1. La6TaO12 (R-3): r2SCAN meta-GGA volume 16.1 Å³ per atom
2. YNiIn5 (P4/mmm): DFT (PBEsol) volume 21.7 Å³ per atom
3. HfIrFeB2 (I-4m2): HSE06 hybrid DFT volume 11.3 Å³ per atom
4. HfNbF6 (Fm-3m): WC (remark: doubtful: a missing or small moment may come from starting with too little spin, or none) volume 17.5 Å³ per atom
5. Ba2TiSnS6 (P4mm), -0.8% biaxial strain in the (001) plane: DFT-LDA (remark: doubtful: it relaxed to a cell whose proportions differ from the given one's by over 8%) volume 23.3 Å³ per atom
6. Sr2LiAuIn4 (Amm2): WC volume 25.4 Å³ per atom
7. UNiP2 (P4/nmm): BEEF-vdW (remark: doubtful) volume 16.1 Å³ per atom
8. CsVAs2O7 (C2), +1.5% biaxial strain in the (010) plane: DFT (PBEsol) volume 19.2 Å³ per atom
9. EuPt4Ag (F-43m): HSE06 hybrid DFT (remark: not the ground state) volume 18.3 Å³ per atom
10. LiGaCl4 (I-4): r2SCAN meta-GGA volume 26.5 Å³ per atom
11. Ta2Nb2SiC2 (R3m), R3m order with 43% unlike pairs: DFT (PBEsol) volume 13.8 Å³ per atom
12. Sr4Ca2SnGeS8 (C2/m): r2SCAN meta-GGA volume 25.3 Å³ per atom
13. CuAuBiSn2 (P3m1): DFT-LDA volume 22.4 Å³ per atom
14. Mg2RhAl3 (R-3m), at 10 GPa: r2SCAN meta-GGA volume 15.3 Å³ per atom
15. RbYS2 (R-3m): r2SCAN meta-GGA volume 27.4 Å³ per atom [experiment: volume 26.95 Å³/atom (302 K, diffraction)]
16. PbS3 (P21/m), at 6 GPa: rev-vdW-DF2 volume 21.2 Å³ per atom
17. Li2MgSnTe4 (I-4): HSE12 volume 32.7 Å³ per atom
18. C2H3P (Cmc21): HSE06+D3 (remark: doubtful: two programs disagree under rVV10) volume 14.4 Å³ per atom
19. Sc4CoCu3 (P4/mmm), -1.2% biaxial strain in the (001) plane: MACE-MPA-0 (machine-learned potential) volume 16.6 Å³ per atom
20. Rb2CaMgBi2 (P-4m2): vdW-DF3-opt2 volume 38.1 Å³ per atom
21. FeSeO (P2_1/c), +1.2% biaxial strain in the (100) plane: DFT (PBEsol) volume 11.8 Å³ per atom
22. Al3Te2Se2 (C2/m), +0.75% biaxial strain in the (100) plane: PBEsol+D4 volume 22.5 Å³ per atom
23. Ni12AlP3 (P4/mmm): r2SCAN meta-GGA volume 10.5 Å³ per atom
24. Y5LiIn4 (P4/mmm): r2SCAN meta-GGA volume 26.2 Å³ per atom
25. CsPbBr3 (P4/mbm): r2SCAN meta-GGA volume 40.8 Å³ per atom [experiment: CsPbBr3 (Pnma): volume 39.66 Å³/atom (293 K, diffraction)]
26. CrSn2 (P6222), -1.5% biaxial strain in the (0001) plane: DFT (PBEsol) volume 19.1 Å³ per atom [experiment: unstrained CrSn2 (Fddd): volume 19.60 Å³/atom (diffraction)]
27. TaMoRuCo4Rh (Amm2), -3% uniaxial strain along [100]: r2SCAN meta-GGA volume 12.2 Å³ per atom
28. SnBr2I2 (C2/c), at 1 GPa: rev-vdW-DF2 volume 36.6 Å³ per atom
29. Mo3C2 (P4/mbm): mBEEF volume 10.8 Å³ per atom
30. FeCo2PtN (P4/mmm), +2% biaxial strain in the (001) plane: DFT (PBEsol) volume 11.0 Å³ per atom
31. TiPt2S2Se4 (P3m1), at 1.5 GPa: rVV10 volume 20.6 Å³ per atom
32. Ti5Mo3 (P4/mmm), -2.25% uniaxial strain along [001]: HSE06 hybrid DFT volume 16.2 Å³ per atom